Calculated properties

Within vdW-DF3-opt2, Al2 Pt5 Y1 (I4/mmm) is found to have an atomic volume of 15.8 Å3/atom.

Ba2 Hg1 (I4/mmm) was studied in DFT-PBEsol, where its atomic volume equals 42.5 Å3/atom. Measurements on it find a volume of 44.66 Å³/atom (diffraction).

As1 O6 Sb1 Sr1 (P312) was studied in DFT-r2SCAN, where its atomic volume equals 13.5 Å3/atom.

Within PET-OMAD-S (machine-learned potential), Ag2 Ba1 Te2 (I4/mmm) is found to have an atomic volume of 28.0 Å3/atom.

pilsenite (Bi4Te3) (R-3m) (at 1.5 GPa) was studied in DFT (LDA), where its atomic volume equals 32.3 Å3/atom. In experiments on Bi4Te3 (R-3m) at ambient pressure, the volume is 34.22 Å³/atom (diffraction).

In3 S6 Sc2 Y1 (C2/m) was studied in DFT-PBEsol, where its atomic volume equals 22.5 Å3/atom.

Within PET-MAD-S 1.6 (machine-learned potential), Cs3HF2 (P-3m1) is found to have an atomic volume of 28.5 Å3/atom.

Cd4 Co1 (I4/m) ((001) biaxial strain, ε = +2.25%) was studied in HSEsol, where its atomic volume equals 18.5 Å3/atom.

Within optB86b-vdW, Al1 C1 V2 (R3̄m) is found to have an atomic volume of 12.1 Å3/atom.

Cu1 Nb1 Ni1 (I4mm) was studied in DFT-PBEsol, where its atomic volume equals 13.1 Å3/atom.

Cu2 Ga1 In1 S2 Se2 (Fmm2) was studied in DFT-PBEsol, where its atomic volume equals 21.0 Å3/atom.

Ge1 Na2 Sn1 Zn2 (P6̄m2) was studied in DFT-PBEsol, where its atomic volume equals 20.5 Å3/atom.

Within DFT-PBEsol, Ge1 Sb1 Sc2 (R3̄m) is found to have an atomic volume of 22.2 Å3/atom.

Within DFT-PBEsol, Al3 Bi4 In1 (Cm) is found to have an atomic volume of 33.4 Å3/atom.

Nb3 Pt2 V3 (Pmm2) was studied in DFT-r2SCAN, where its atomic volume equals 15.6 Å3/atom.

C4 Ca3 Fe4 La1 (I4mm) ((100) biaxial strain, ε = -1%) was studied in HISS, where its atomic volume equals 16.1 Å3/atom.

Within DFT-r2SCAN, Li2CdSiSe4 (I-42m) is found to have an atomic volume of 23.9 Å3/atom.

Within optPBE-vdW, Pd8 Zn1 (I4/mmm) is found to have an atomic volume of 15.3 Å3/atom.

Within PET-MAD-S 1.6 (machine-learned potential), Cd7S4Se3 (Imm2) is found to have an atomic volume of 26.8 Å3/atom.

Within rVV10, AsO (arsenic monoxide) (P1̄) is found to have an atomic volume of 15.9 Å3/atom.

zinc-blende strontium oxide (F4̄3m) was studied in DFT (LDA), where its atomic volume equals 20.5 Å3/atom. Measurements on SrO (Fm-3m) find a volume of 17.18 Å³/atom (diffraction).

Mg1 O3 Zn2 (P3m1) ((0001) biaxial strain, ε = +3%) was studied in rigid-ion Morse (force field), where its atomic volume equals 12.2 Å3/atom.

As1 Rb1 Zn1 (P6̄m2) was studied in DFT-r2SCAN, where its atomic volume equals 28.3 Å3/atom.

In4NAs2Sb (P3m1) was studied in DFT-HSE06, where its atomic volume equals 26.4 Å3/atom.

Ba1 In2 N2 Pb1 (Imma) was studied in SCAN+rVV10, where its atomic volume equals 21.8 Å3/atom.

O8 W1 Zr3 (P1) was studied in DFT-r2SCAN, where its atomic volume equals 11.4 Å3/atom.

MoAg3 (Pmmm) was studied in DFT-PBEsol, where its atomic volume equals 16.2 Å3/atom.

Within MACE-MPA-0 (machine-learned potential), In₂S₃ (indium sulfide) (R3̄) is found to have an atomic volume of 23.5 Å3/atom. Measurements on In2S3 (R-3c) find a volume of 21.83 Å³/atom (diffraction).

Within DFT-HSE06, Ga1 Li1 Ti1 Zn1 (Pmmm) is found to have an atomic volume of 15.2 Å3/atom.

HfAg2 (P6/mmm) was studied in PET-OMat-S (machine-learned potential), where its atomic volume equals 18.8 Å3/atom.

C1 Ca1 F1 Na1 O3 (P6̄m2) was studied in SevenNet-0 (machine-learned potential), where its atomic volume equals 13.9 Å3/atom.

Within BEEF-vdW, Se7 Ta1 Y3 (Cmcm) is found to have an atomic volume of 27.2 Å3/atom.